First-principles data

Formula, Symmetry, System, Method, Remark, Result, measured
In2O7V2, C2/m, -, r²SCAN+DMFT at 600 K with no U on the anions, with a gap that is probably too wide, photon energy at which an insulator's DMFT absorption coefficient reaches 5 μm⁻¹ 0.7 eV; solar absorptance αs of the 200 nm insulating film (DMFT) 74 %; absorption coefficient at a wavelength of 633 nm from dynamical mean-field theory 5.1 per μm; DMFT-calculated reflectivity R at λ = 633 nm 11 %, -
spinel Al2S4Zn, -, -, r2SCAN, -, cell volume per atom 18 A^3/atom, volume 17.88 Å³/atom (diffraction)
CaNi3, R-3m, -, r²SCAN+rVV10, -, density ρ 6.41 g/cc; energy above the convex hull of competing phases -4 meV/atom; crystal binding energy relative to isolated atoms 4.34 eV atom⁻¹; density of states at the Fermi level 0.67 per eV per atom, -
CTi, Pm-3m, -, r2SCAN, -, density ρ 5.00 g/cc; energy above the convex hull of competing phases 1268 meV/atom; crystal binding energy relative to isolated atoms 5.86 eV atom⁻¹; density of states at the Fermi level 0.83 per eV per atom, "CTi (cubic fcc, Fm-3m): density 4.91 g/cm³; CTi (rock salt, Fm-3m): cohesive energy 7.3 eV per atom"
beta-InSe, -, -, optB86b-vdW, -, ΔEf -0.5 eV atom⁻¹, "InSe (R3m): formation enthalpy -118 kJ/mol (powder, 298 K, standard enthalpy from Barin's thermochemical tables)"
Mg2N4SrU, I4/mmm, -, r2SCAN, -, ΔEf -1.1 eV atom⁻¹, -
Cu2ZnIn2S5, C2221, -, HSE06, -, cell volume per atom 21 A^3/atom, -
Ge2MnPd7, I4/mmm, -, "r²SCAN, with independent particles", -, "extinction coefficient k of the film at 193 nm 1.52; thin-film refractive index (n) at λ = 193 nm 1.22; layer thickness d (OD = 3, λ = 193 nm) 73 nm", -
Ba4O3, R-3m, -, r2SCAN, -, "r2SCAN resistivity of a square wire of width 8 nm at 300 K, including any spin-orbit correction 87.7 μΩ-cm; Drude transport lifetime τtr at T = 300 K 10.4 fs; phonon-limited resistivity at 77 K from the Ziman formula (r2SCAN, including any spin-orbit correction) 14.65 μΩ-cm; Drude plasma frequency calculated with r2SCAN 2.38 eV; (1/ρ)(dρ/dT) of the phonon-limited resistivity at 300 K in r2SCAN with any SOC correction 0.359 % per K; ratio of worst-direction to best-direction resistivity in r2SCAN, after any SOC correction 3.23", -
Ga4GeSb2Te, I-42m, (101)-oriented surface, r²SCAN+rVV10, -, surface energy per unit area 0.8 J m⁻², -
B2 PtSc, -, (211)-oriented surface, r2SCAN, -, work function φ 3.4 eV, -
O4SnZr, Cmmm, -, PBE0, -, calculated minimum direct band gap 4.71 eV; bandgap calculated with spin–orbit coupling (SOC) 4.71 eV; density ρ 6.10 g/cc; energy above the convex hull of competing phases 35 meV/atom, -
ordered Cd0.25Zn0.75O, P3m1, -, HSE06, -, calculated minimum direct band gap 1.70 eV; bandgap calculated with spin–orbit coupling (SOC) 1.70 eV, "Cd0.25Zn0.75O (alloy, P63mc): band gap 2.46 eV (film, near-band-edge luminescence)"
Tm3MgRh4, R-3m, (0001) surface, r2SCAN, -, surface energy per unit area 1.8 J m⁻², -
CdGeIn2N4, I-42m, (103)-oriented surface, r2SCAN, -, surface energy per unit area 1.6 J m⁻², -
PrNdSb, I4/mmm, -, r2SCAN, -, "plasma frequency anisotropy ωp,mid/ωp,max along the principal axes 1; solar absorptance of a flat surface 52 %; light transmittance τv of a layer of thickness 10 nm under daylight illumination 33 %; plasmonic figure of merit −ε′/ε″ at 633 nm 0.00; optical reflectance for 633 nm light 41 %; ΔR between polarizations at 633 nm 5 points", -